{"compound": "LaHg3Si", "space_group": "Fmm2", "method": "DFT (PBEsol)", "mean density of states in a window of roughly ±0.4 eV centred on E_F [states/eV per atom]": 0.344, "maximum phonon frequency at Γ (simulation cell) [cm^-1]": 323.8}
{"compound": "Ti4Si3GeTe4", "space_group": "I-42m", "method": "DFT (PBEsol)", "mean density of states in a window of roughly ±0.4 eV centred on E_F [states/eV per atom]": 0.337, "Hill-averaged shear modulus G_H [GPa]": 58.78, "Hill-averaged Young's modulus [GPa]": 141.0, "maximum phonon frequency at Γ (simulation cell) [cm^-1]": 369.4, "mixing energy relative to TiGeTe and TiSiTe in the P4/nmm structure [meV atom⁻¹]": 4.455, "ν_VRH": 0.200}
{"compound": "MoRh", "space_group": "No. 65", "method": "HSEsol", "mean density of states in a window of roughly ±0.4 eV centred on E_F [states/eV per atom]": 0.421}
{"compound": "C5GeSi5Sn", "space_group": "No. 156", "system": "biaxially strained by +1.6% in the (0001) plane", "method": "PBEsol+D3(BJ)", "mean density of states in a window of roughly ±0.4 eV centred on E_F [states/eV per atom]": 0.103}
{"compound": "Ga4Mn", "space_group": "No. 229", "system": "biaxially strained by +1% in the (111) plane", "method": "DFT (r2SCAN)", "mean density of states in a window of roughly ±0.4 eV centred on E_F [states/eV per atom]": 0.248, "maximum phonon frequency at Γ (simulation cell) [cm^-1]": 341.6, "maximum spin magnetic moment on a single atom [μ_B]": 2.048, "ΔE vs. the undeformed cell [meV atom⁻¹]": 2.208, "mean in-plane stress (negative in compression) [GPa]": 1.994, "observed": "Ga4Mn (Im-3m): ordered moment = 0.8 μB (for Mn, at 1.5 K, by neutron powder diffraction, on a polycrystal)"}
{"compound": "Yb2AgPtSb2", "space_group": "P-4m2", "method": "hybrid DFT (HSE06)", "remark": "doubtful", "mean density of states in a window of roughly ±0.4 eV centred on E_F [states/eV per atom]": 0.669}
{"compound": "As2CrHf", "space_group": "No. 164", "system": "biaxially strained by +1% in the (0001) plane", "method": "r²SCAN+SOC", "mean density of states in a window of roughly ±0.4 eV centred on E_F [states/eV per atom]": 0.437, "maximum spin magnetic moment on a single atom [μ_B]": 3.268, "maximum magnitude of the site-projected orbital moment [μ_B]": 0.017}
{"compound": "Se3Sn4Te5", "space_group": "No. 156", "method": "BEEF-vdW", "mean density of states in a window of roughly ±0.4 eV centred on E_F [states/eV per atom]": 0.588}
{"compound": "HfPt2S10Ta2", "space_group": "No. 12", "system": "+1.5% (100) biaxial strain, out-of-plane dimension fixed", "method": "DFT-LDA", "mean density of states in a window of roughly ±0.4 eV centred on E_F [states/eV per atom]": 0.322}
{"compound": "Cu6TaVZn4", "space_group": "No. 139", "method": "DFT (r2SCAN)", "mean density of states in a window of roughly ±0.4 eV centred on E_F [states/eV per atom]": 0.473}
{"compound": "In3Ni3Rh3ScY2", "space_group": "No. 44", "method": "DFT (r2SCAN)", "mean density of states in a window of roughly ±0.4 eV centred on E_F [states/eV per atom]": 0.635}
{"compound": "C2GeSc6Si", "space_group": "No. 225", "method": "hybrid DFT (HSE06)", "mean density of states in a window of roughly ±0.4 eV centred on E_F [states/eV per atom]": 0.374, "Hill-averaged shear modulus G_H [GPa]": 96.47, "Hill-averaged Young's modulus [GPa]": 226.3, "maximum phonon frequency at Γ (simulation cell) [cm^-1]": 591.1, "mixing energy relative to Sc3SiC and Sc3GeC in the Pm-3m structure [meV atom⁻¹]": 0.094, "ν_VRH": 0.173}
{"compound": "Ti2MnIn", "space_group": "Cmmm", "method": "DFT (r2SCAN)", "mean density of states in a window of roughly ±0.4 eV centred on E_F [states/eV per atom]": 0.514}
{"compound": "Mg2Sn3PbAs4", "space_group": "Pm", "method": "optB88-vdW", "mean density of states in a window of roughly ±0.4 eV centred on E_F [states/eV per atom]": 0.260}
{"compound": "CMo2Si2Sr", "space_group": "No. 123", "method": "DFT (PBEsol)", "mean density of states in a window of roughly ±0.4 eV centred on E_F [states/eV per atom]": 0.465}
{"compound": "Nb3WO6", "space_group": "R3", "method": "hybrid DFT (HSE06)", "mean density of states in a window of roughly ±0.4 eV centred on E_F [states/eV per atom]": 0.465}
{"compound": "C4Ta3V", "space_group": "No. 221", "method": "BEEF-vdW", "mean density of states in a window of roughly ±0.4 eV centred on E_F [states/eV per atom]": 0.465, "Hill-averaged shear modulus G_H [GPa]": 205.7, "Hill-averaged Young's modulus [GPa]": 506.6, "maximum phonon frequency at Γ (simulation cell) [cm^-1]": 640.9, "mixing energy relative to TaC and VC in the Fm-3m structure [meV atom⁻¹]": 23.84, "ν_VRH": 0.231}
{"compound": "BiFe2O8Sb", "space_group": "No. 71", "system": "under uniaxial strain of +2.4% in the [100] direction, other dimensions fixed", "method": "BLYP", "mean density of states in a window of roughly ±0.4 eV centred on E_F [states/eV per atom]": 0.266, "maximum spin magnetic moment on a single atom [μ_B]": 3.835}
{"compound": "CuFePdPt", "space_group": "No. 22", "method": "hybrid DFT (HSE06)", "mean density of states in a window of roughly ±0.4 eV centred on E_F [states/eV per atom]": 0.287, "spin polarization near the Fermi level [%]": -39.11, "maximum spin magnetic moment on a single atom [μ_B]": 3.760}
{"compound": "CrMn3Ta2", "space_group": "No. 166", "method": "vdW-DF2", "mean density of states in a window of roughly ±0.4 eV centred on E_F [states/eV per atom]": 1.308, "spin polarization near the Fermi level [%]": 10.14, "maximum spin magnetic moment on a single atom [μ_B]": 1.069}
{"compound": "Ag5CuPt2", "space_group": "No. 139", "method": "hybrid DFT (HSE06)", "mean density of states in a window of roughly ±0.4 eV centred on E_F [states/eV per atom]": 0.223, "maximum phonon frequency at Γ (simulation cell) [cm^-1]": 194.6, "mixing energy relative to PtCu3 and PtAg3 in the Pm-3m structure [meV atom⁻¹]": 36.02}
{"compound": "AlCr4", "space_group": "No. 12", "method": "HISS", "mean density of states in a window of roughly ±0.4 eV centred on E_F [states/eV per atom]": 0.370}
{"compound": "C3TaV2", "space_group": "No. 129", "system": "cell parameters taken from TaNb2C3", "method": "hybrid DFT (HSE06)", "mean density of states in a window of roughly ±0.4 eV centred on E_F [states/eV per atom]": 0.462}
{"compound": "CoV", "space_group": "No. 123", "method": "SOGGA", "mean density of states in a window of roughly ±0.4 eV centred on E_F [states/eV per atom]": 1.173}